DFT results

| Formula | Space group | Case | Functional | Remark | Result | measured |
|---|---|---|---|---|---|---|
| NaHg2AlS4 | I-42m, No. 121 | - | SOGGA11-X | - | mean atomic volume 24.8 A^3/atom | - |
| theta-manganese mononitride | I4/mmm, No. 139 | - | r2SCAN+rVV10 | - | electronic DOS in a window of about ±0.4 eV centered on the Fermi energy 0.300 states/eV per atom; largest on-site spin moment 3.419 μB | MnN (theta-MnN, tetragonally distorted NaCl type, I4/mmm): ordered moment 3.3 μB (for Mn, 300 K, neutron powder diffraction) |
| TaNb3Se2 | P4mm, No. 99 | - | HSE06+D3(BJ) | - | electronic DOS in a window of about ±0.4 eV centered on the Fermi energy 0.378 states/eV per atom | - |
| Sr2MgZn | P4/mmm, No. 123 | +1.12% shear strain between [100] and [001] | PET-OMat-S (machine-learned potential) | without LO-TO splitting | ω_max(Γ) 158 cm⁻¹ | - |
| CsPbGaCl6 | P312 | - | mBJ | doubtful | CBM effective mass 3.86 mₑ | - |
| copper gallium diselenide | Pm, No. 6 | at 0.5 GPa | rVV10 | - | lattice parameter along the a axis 4.029 Å; cell parameter along the b axis 3.989 Å; unit-cell parameter c 5.439 Å; crystallographic density Dx 5.534 g/cm³; avg. NN distance rNN 2.489 Å; mean distance between the gallium site and the 8 closest atoms 2.694 Å | CuGaSe2 (chalcopyrite, I-42d) at ambient pressure: density 5.57 g/cm³ (X-ray density, X-ray diffraction) |
| InAl3N3P | Pm | - | r2SCAN | - | mean atomic volume 13.6 A^3/atom | - |
| GeS2 | I-42d | - | PBEsol | - | lowest zone-center optical phonon frequency (negative if imaginary) 90.79 cm⁻¹; average lattice thermal conductivity at 300 K 4.557 W/m-K; phonon thermal conductivity κph in the plane normal to c at 300 K 3.846 W/m-K; lattice thermal conductivity in the c direction at 300 K 5.980 W/m-K; isotopically pure lattice thermal conductivity κ_pure at 300 K, averaged over x, y and z 4.662 W/m-K | - |
| t-selenium | - | +3.38% shear strain between [0001] and [1-100] | PET-MAD-S 1.6+D3(BJ) (machine-learned potential) | without LO-TO splitting | ω_max(Γ) 221 cm⁻¹ | unstrained Se (chain-structured selenium, P3121): highest zone-centre phonon 236 cm⁻¹ (powder, Raman spectroscopy) |
| LiSrP | P-6m2, No. 187 | +1.2% biaxial strain in the (11-20) plane | HSE06 | - | lattice strain Δd/d0 of the (11-20) planes -0.414 % | - |
| ScInN2 | P3m1, No. 156 | - | r2SCAN | - | CBM effective mass 0.22 mₑ | - |
| sulfur | P3_221, No. 154 | +0.75% uniaxial strain along [0001] | rVV10 | doubtful: it relaxed to a cell whose proportions differ from the given one's by over 8%; without LO-TO splitting | ω_max(Γ) 470 cm⁻¹ | unstrained S (orthorhombic (rhombic), Fddd): highest zone-centre phonon 473 cm⁻¹ (polycrystal, 300 K, Raman-active Ag internal mode, Raman scattering) |
| La2AsBr2 | C2/m, No. 12 | - | r2SCAN+D3(BJ) | - | theoretical band gap 0.00 eV | - |
| iridium trifluoride | R-3c, No. 167 | - | r2SCAN | - | single-crystal elastic constant C44 53.85 GPa; polycrystalline Poisson's ratio ν (Hill average) 0.312; polycrystalline longitudinal elastic wave velocity vl 3.571 km/s; transverse elastic wave velocity in the polycrystal 1.865 km/s; Debye characteristic temperature from elastic data 270.1 K | - |
| NbAsS | Immm, No. 71 | on the lattice of NbPS | PET-MAD-S 1.6 (machine-learned potential) | - | lowest zone-center optical phonon frequency (negative if imaginary) 117.1 cm⁻¹ | - |
| Zr2ZnGe | P4/mmm, No. 123 | - | MACE-MPA-0 (machine-learned potential) | - | ΔHf -0.40 eV atom⁻¹ | - |